Computed values

AlFe8Mg3 (P3m1) was studied in DFT-r2SCAN, where its largest atomic magnetic moment equals 2.68 μ_B, its magnetic polarization J equals 1.35 T, its absolute DOS spin polarization at EF equals 45 % and its energetic preference for ferromagnetism over the lowest-lying alternative ordering equals 7 meV per magnetic atom.

CdAl4Sb4S (Cm) was studied in Meep, on r²SCAN+rVV10 with the gap of HSE06, where its efficiency of one zone of a flat lens at a wavelength of 633 nm equals 73.5 %.

Within DFT-HSE06, SnSb2Te4 (R-3m) is found to have a computed smallest direct band-gap energy Eg,dir of 0.65 eV.

Within the Bethe-Salpeter equation for an X-ray absorption spectrum (on r²SCAN's bands), Ca2(CN2)F2 (P-3m1) is found to have a BSE absorption cross-section at the first N K-edge peak of 5.13 Mb.

Ta2YN4 (Cmcm) was studied in DFT-PBEsol, where its bulk resistivity at room temperature equals 123.2 micro-ohm cm.

Ti8C2N3 (R-3m) (spin-orbit: if heavy) was studied in DFT-r2SCAN, where its ωln equals 33.2 meV and its λ × mean-squared phonon energy from r2SCAN (SOC correction included, if any) equals 541 meV².

In the lab, Y1.5In0.5O3 (alloy, Ia-3) shows a band gap of 4.7 eV (film, UV-vis transmission). Within r²SCAN0, InY3O6 (Ia-3) is found to have a computed smallest direct band-gap energy Eg,dir of 5.17 eV, a mass per unit volume of 5.55 g/cm³ and a decomposition energy ΔEd (compound minus competing phases) of 29 meV per atom.

double perovskite ReCoBa2O6 was studied in r²SCAN+U, where its energy lowering from the most stable collinear to a non-collinear spin structure equals 0.0 meV per magnetic atom, its frozen-geometry noncollinear (NCL) energy gain equals 0.0 meV per magnetic atom, its energy lowering from the most stable planar or collinear to a non-coplanar spin structure equals 0.0 meV per magnetic atom, its energy gain of the lowest magnetic state found (collinear or noncollinear) over the trial's own order equals 0.0 meV per magnetic atom, its net magnetic moment per magnetic atom with unconstrained spin directions equals 2.00 μ_B and its net magnetization μ₀M with unconstrained spin directions equals 0.18 T.

A (0001) slab of Pr2SeS2 (P-3m1) was studied in DFT-r2SCAN, where its surface energy equals 0.44 J/m2.

A (100) slab of ZrPbTl2Se4 (C2/c) was studied in DFT-r2SCAN, where its ionization potential (IP) equals 4.21 eV.

Within DFT-r2SCAN, a (11-1) slab of Fe4Ge3As (Pm) is found to have a surface energy of 1.29 J/m2.

Within DFT-r2SCAN, Cd2CuCa (Cmcm) is found to have a shear modulus of 25 GPa and a Young modulus of 66 GPa.